DFT results

We ran HSE on a randomly substituted solid solution of Hg0.886Zn0.114Te (F-43m, No. 216) and found that its calculated electronic band gap is 0.2 eV. We ran HSE on a randomly substituted solid solution of Ba0.5Sr1.5In2O5 (Ima2, No. 46) and found that its calculated electronic band gap is 2.3 eV. We ran r²SCAN on tetragonal Al4Ti2Y (I4/mmm, No. 139) and found that its calculated electronic band gap is 0.0 eV. When trigonal Sb3SI4Cl3 (P3m1, No. 156) is calculated with r2SCAN+rVV10, the calculated electronic band gap is 1.9 eV. When triclinic MoNBr3 (P-1, No. 2) is calculated with r2SCAN+rVV10, the calculated electronic band gap is 1.2 eV. When a random alloy of ZnAl1.75Ga0.25O4 (Fd-3m) is calculated with HSE, the calculated electronic band gap is 5.8 eV. When trigonal BeTlSbCl6 (P3, No. 143) is calculated with r2SCAN+rVV10, the calculated electronic band gap is 4.0 eV. When cubic Ta2ZnN4 (Fd-3m, No. 227) is calculated with r²SCAN, the calculated electronic band gap is 0.6 eV. We ran HSE on a randomly substituted solid solution of Y1.958Sb0.042O3 (Ia-3, No. 206) (remark: The cell didn't keep the structure that is given, since the atoms of one kind of site moved 0.13 Å together, so its values are those of a distorted form) and found that its calculated electronic band gap is 4.0 eV. When a randomly substituted solid solution of As2S2.25O0.75 (P21/c, No. 14) is calculated with HSE (remark: The cell didn't keep the structure that is given, since its atoms lie 0.36 Å (rms) from their sites, so its values are those of a distorted form), the calculated electronic band gap is 3.0 eV. When a randomly substituted solid solution of Ni0.5Ca0.5Nb2O6 (Pbcn, No. 60) is calculated with HSE, the calculated electronic band gap is 4.6 eV. We ran HSE on a randomly substituted solid solution of Bi2O2.833S0.167 (P21/c, No. 14) and found that its calculated electronic band gap is 3.2 eV. When a randomly substituted solid solution of MoS0.229Se1.771 (R3m, No. 160) is calculated with HSE, the calculated electronic band gap is 1.4 eV. We ran HSE on a randomly substituted solid solution of BeS0.492Se0.508 (F-43m, No. 216) and found that its calculated electronic band gap is 3.6 eV. We ran HSE on a randomly substituted solid solution of La3Ta0.2Sb0.8O7 (Cmcm, No. 63) and found that its calculated electronic band gap is 4.8 eV. In experiments on BaSi2O2N2 (phase not stated), the band gap is 6.6 eV. When BaSi2O2N2 (Pbcn) is calculated with r²SCAN, the calculated electronic band gap is 3.5 eV. When a random alloy of GeSe1.792S0.208 (Fdd2) is calculated with HSE, the calculated electronic band gap is 2.5 eV. We ran HSE on a randomly substituted solid solution of ZrO1.75S0.25 (P21/c, No. 14) (remark: The cell didn't keep the structure that is given, since its atoms moved up to 1.0 Å from their sites, so its values are those of a distorted form) and found that its calculated electronic band gap is 3.6 eV. We ran HSE on a randomly substituted solid solution of AgIn0.1Al0.9Te2 (I-42d, No. 122) and found that its calculated electronic band gap is 2.0 eV. We ran r²SCAN on rhombohedral TmNa2RbF6 (R3, No. 146) (remark: 4f levels left out) and found that its calculated electronic band gap is 7.2 eV. When a randomly substituted solid solution of CuAl0.1Sc0.9O2 (R-3m, No. 166) is calculated with HSE, the calculated electronic band gap is 3.6 eV. We ran HSE on a randomly substituted solid solution of MgGe0.75Si0.25As2 (I-42d, No. 122) and found that its calculated electronic band gap is 1.7 eV. Measurements on NbBiO4 (Pnna) find an optical gap of 3.08 eV (at an unstated temperature, by diffuse reflectance, on a polycrystal). When orthorhombic NbBiO4 (Cmc21, No. 36) is calculated with r²SCAN, the calculated electronic band gap is 2.8 eV. We ran HSE on a randomly substituted solid solution of Al0.633Sc0.367N (P63mc, No. 186) and found that its calculated electronic band gap is 4.5 eV.